First-principles data

* ordered Hf0.75Zr0.25S2 [R-3m, #166]: r2SCAN+rVV10 modulus of elasticity in shear 20.9 GPa, Young's modulus (Y) 52.8 GPa, Poisson ratio 0.26, ρ 5.31 g/cm^3, bulk modulus of elasticity 27.8 GPa, Ranganathan–Ostoja-Starzewski anisotropy index 13
* Ag6MnMg5 [Immm, #71]: DFT-r2SCAN mean atomic volume 18 Å^3/atom
* AgLa5Te4 [Immm, #71]: r2SCAN+rVV10 bare plasma frequency ωpl 2.20 eV, √⟨v_F²⟩ 3.14 ×10⁵ m/s, figure of merit ρ0λ 35.1 ×10⁻¹⁶ Ω m², minimum plasma energy ħω_p 1.48 eV, max. plasma freq. 2.71 eV, ρ0λ along the best axis 23.9 ×10⁻¹⁶ Ω m²
* Ag5GeTe6 [C2/m]: r2SCAN+rVV10 bare Drude plasma energy 4.23 eV, lowest of the three principal unscreened plasma energies 4.08 eV, lowest plasmon energy ħω_pl 15.05 eV, −ε′/ε″ (633 nm) 0.35, absorptance averaged over the solar spectrum in the opaque limit 36 %, luminous transmittance T_lum for a 10 nm thin film 45 %
* Sr2LaIr [Amm2]: r2SCAN+rVV10 spectral width of the hyperbolic regime 0.00 eV, average interband dielectric loss factor ε″ over the 800–2500 nm band 32
* ScPdGa4 [Cmcm]: DFT-r2SCAN interband part of Im ε(ω) at a photon energy of 3 eV 18, interband part of Im ε(ω) at a photon energy of 5 eV 6.6
* BiY2Rb3Se6 [C2/m, #12]: r2SCAN+rVV10 Y-site Vzz 1.46 ×10²¹ V/m², EFG asymmetry (Y) 0.02, Bi-site Vzz -6.60 ×10²¹ V/m², EFG asymmetry (Bi) 0.02, Bi NQCC (absolute value) 67.3 MHz, highest NQR transition frequency for Bi 11.2 MHz
* SnU2K2Se6 [C2/m, #12]: DFT-HSE06 calculated smallest direct gap 1.84 eV
* Ti3AtCl7 [Cm]: r2SCAN+U+rVV10 shifted to the HSE06 gap refractive index n (λ → ∞) 2.19, electronic dielectric constant 4.79, n(589 nm) 1.94, birefringence Δn at long wavelengths 0.516, birefringence value (Δn) at λ = 589 nm 0.762, direct absorption onset at α = 1 μm⁻¹ 1.29 eV
* RuZnCsF6 [Imma, #74]: DFT-HSE06 max abs(m) in Ru atomic spheres 0.65 μ_B
* PuLi2Cs3Cl9 [P-3m1, #164]: r2SCAN+rVV10 E_f -2.3 eV atom⁻¹
* Ba2(H2PO3)2(C2O4) [C2/c, #15]: r2SCAN+rVV10 number of electrons in occupied 5p states per Ba atom 6.0, barycentre of the filled part of the Ba 5p band referenced to the valence band edge Ev -9.96 eV, number of electrons in occupied 1s states per H atom 0.7, barycentre of the filled part of the H 1s band referenced to the valence band edge Ev -4.80 eV, number of electrons in occupied 2p states per C atom 1.9, barycentre of the filled part of the C 2p band referenced to the valence band edge Ev -6.13 eV
* Ga4Sc3La2 [P21/c, #14]: DFT-r2SCAN worst-axis ρ0λ 62.6 ×10⁻¹⁶ Ω m²
* SnAlBa [Pnma, #62]: DFT-r2SCAN avg. Bader vol. (Ba) 30.2 Å^3, avg. Bader vol. (Al) 22.8 Å^3, avg. Bader vol. (Sn) 43.1 Å^3
* AuPt2Mn [P4/mmm, #123]: DFT-r2SCAN reflectance at a wavelength of 450 nm 63 %, reflectance at a wavelength of 550 nm 63 %, reflectance at a wavelength of 633 nm 60 %, reflectance at a wavelength of 650 nm 59 %
* Rh9La3GeB2 [P-3m1, #164]: DFT-r2SCAN average interband dielectric loss factor ε″ over the 800–2500 nm band 15
* PtIr2B2 [I4/mmm, #139]: DFT-r2SCAN density of states at the Fermi level 0.39 per eV per atom
* ordered Sr0.5Ca0.5Ag [Pmma, #51]: DFT-r2SCAN Sr 4d projected DOS at the Fermi level (states/eV per Sr atom) 0.83, Ca 3d projected DOS at the Fermi level (states/eV per Ca atom) 0.52, Ag 4d projected DOS at the Fermi level (states/eV per Ag atom) 0.029
* IrCo2Fe [P4/mmm, #123]: DFT-r2SCAN worst-axis ρ0λ 7.32 ×10⁻¹⁶ Ω m², transport spin polarization Pt 29 %
* CuPt2Ni2 [Immm, #71]: DFT-r2SCAN worst-axis ρ0λ 12.2 ×10⁻¹⁶ Ω m², transport spin polarization Pt 54 %
* BaMgAg2 [R3m]: DFT-r2SCAN CIE 1976 lightness 85, a* coordinate in CIELAB color space 2, CIELAB b* 4, chroma (C*ab) 4
* Eu2H2IBr [P4mm, #99]: r2SCAN+rVV10 Js 1.22 T
* ScNa2RbBr6 [R3, #146]: r2SCAN+rVV10 E_f -1.9 eV atom⁻¹
* Rh5NbMg2B2 [P4/mbm, #127]: DFT-r2SCAN interband part of Im ε(ω) at a photon energy of 0.5 eV 59, interband part of Im ε(ω) at a photon energy of 0.75 eV 38, interband part of Im ε(ω) at a photon energy of 1 eV 29, interband part of Im ε(ω) at a photon energy of 1.25 eV 23, interband part of Im ε(ω) at a photon energy of 1.5 eV 20, interband part of Im ε(ω) at a photon energy of 2 eV 19
* In2Sc6C [Fm-3m, #225]: DFT-r2SCAN E_f -0.6 eV atom⁻¹
* C7H8BNO2 [P212121]: r2SCAN+rVV10 nearest-neighbour bond length d(C–H) 1.08 Å, nearest-neighbour bond length d(C–N) 1.34 Å, C–C nearest-neighbor distance 1.38 Å, nearest-neighbour bond length d(C–O) 1.43 Å, nearest-neighbour bond length d(B–O) 1.45 Å
* CrAcO4Br [C2/m, #12]: r2SCAN shifted to the HSE06 gap refractive index n (λ → ∞) 2.05, electronic dielectric constant 4.19, n(589 nm) 2.18, birefringence Δn at long wavelengths 0.156, birefringence value (Δn) at λ = 589 nm 0.184, direct absorption onset at α = 1 μm⁻¹ 2.81 eV
* ZrU2Tl2Se6 [C2/m, #12]: r2SCAN+rVV10 average Tl Bader charge 0.59 e, average U Bader charge 1.83 e, average Zr Bader charge 1.96 e, average Se Bader charge -1.13 e
* Cd2Er [P6/mmm, #191]: DFT-r2SCAN interband part of Im ε(ω) at a photon energy of 0.5 eV 18, interband part of Im ε(ω) at a photon energy of 0.75 eV 15, interband part of Im ε(ω) at a photon energy of 1 eV 18, interband part of Im ε(ω) at a photon energy of 1.25 eV 20, interband part of Im ε(ω) at a photon energy of 1.5 eV 20, interband part of Im ε(ω) at a photon energy of 2 eV 11
* Rb2Y2HfS6 [C2/m]: r2SCAN+rVV10 shifted to the HSE06 gap refractive index n (λ → ∞) 2.19, electronic dielectric constant 4.80, n(589 nm) 2.31, birefringence Δn at long wavelengths 0.139, birefringence value (Δn) at λ = 589 nm 0.182, Abbe number (νd) 13
* SrPoO3·H2O [P21/c, #14]: r2SCAN+rVV10 number of electrons in occupied 6p states per Po atom 1.9, barycentre of the filled part of the Po 6p band referenced to the valence band edge Ev -3.37 eV, number of electrons in occupied 2p states per O atom 5.1, barycentre of the filled part of the O 2p band referenced to the valence band edge Ev -1.90 eV, number of electrons in occupied 1s states per H atom 0.4, barycentre of the filled part of the H 1s band referenced to the valence band edge Ev -6.61 eV
* beta-SrSi2 [I41/amd, #141]: DFT-r2SCAN mean atomic volume 23 Å^3/atom [lab value: volume = 22.63 Å³/atom (diffraction)]